First-principles data

1. Mn6S4SeTe (Cm): LDA (remark: not the ground state; doubtful: it includes the strain energy of another functional's geometry) ΔEf -0.01 eV atom⁻¹
2. BaSbTe2F (P4/mmm, No. 123): r2SCAN ΔEf -1.49 eV atom⁻¹
3. Ti5Ge3O (P6_3/mcm, No. 193): MACE-MPA-0 (machine-learned potential) ΔEf -1.17 eV atom⁻¹
4. EuCuBi (P6_3/mmc, No. 194): SevenNet-0 (machine-learned potential) ΔEf -0.53 eV atom⁻¹
5. Co3Ga2Al (I4/mmm, No. 139): r2SCAN (remark: doubtful: it includes the strain energy of another functional's geometry) ΔEf -0.32 eV atom⁻¹
6. Fe2PtPd4Ni5 (Pm, No. 6): MACE-MPA-0 (machine-learned potential) ΔEf -0.04 eV atom⁻¹
7. Mn3Cu (Pmmn): PBEsol (remark: doubtful) ΔEf 0.14 eV atom⁻¹
8. AmOI, sheet: PBEsol ΔEf -2.47 eV atom⁻¹
9. Zr2Au4Cd3 (C2/m, No. 12): r²SCAN+SOC (remark: doubtful: it includes the strain energy of another functional's geometry) ΔEf -0.41 eV atom⁻¹
10. rock salt germanium telluride: MACE-MPA-0 (machine-learned potential) ΔEf -0.10 eV atom⁻¹ [experiment: GeTe (R3m): formation enthalpy = -33.5 kJ/mol]
11. Sr3Li2Zn2Sb4 (P-3m1, No. 164): r2SCAN ΔEf -0.88 eV atom⁻¹
12. MgFe2TaO6 (R3, No. 146): r2SCAN (remark: not the ground state) ΔEf -2.39 eV atom⁻¹
13. Hg2SnSiAs4 (Aem2, No. 39): PBEsol ΔEf 0.05 eV atom⁻¹
14. Bi2Sb2S3Te3 (P2/m): rev-vdW-DF2 ΔEf -0.26 eV atom⁻¹
15. PdNi6Ag3Sn2 (P-3m1, No. 164): SevenNet-0 (machine-learned potential) ΔEf 0.02 eV atom⁻¹
16. Au2CdTe2 (P2_1/m, No. 11): OFR2 (remark: doubtful: it includes the strain energy of another functional's geometry) ΔEf -0.06 eV atom⁻¹
17. BeZn2SSe2 (Imm2, No. 44): PBEsol ΔEf -0.74 eV atom⁻¹
18. LuGa3 (I4/mmm, No. 139): r2SCAN ΔEf -0.46 eV atom⁻¹ [experiment: LuGa3 (Pm-3m): formation enthalpy = -209 kJ/mol (high-temperature direct synthesis calorimetry)]
19. ZnIn2SnN4 (Pm, No. 6): PET-MAD-S 1.6 (machine-learned potential) ΔEf -0.09 eV atom⁻¹
20. MgCd2Sn2S5 (R-3m, No. 166): HSE06 ΔEf -0.69 eV atom⁻¹
21. Sb2SSeTe (C2/m, No. 12): rev-vdW-DF2 ΔEf -0.26 eV atom⁻¹
22. NaInP (P-1, No. 2): PBEsol ΔEf -0.29 eV atom⁻¹
23. TiV4W (F-43m): HSE06 ΔEf -0.05 eV atom⁻¹
24. Al3Se2S (C2/c, No. 15): SG4 (remark: doubtful: it includes the strain energy of another functional's geometry) ΔEf -0.44 eV atom⁻¹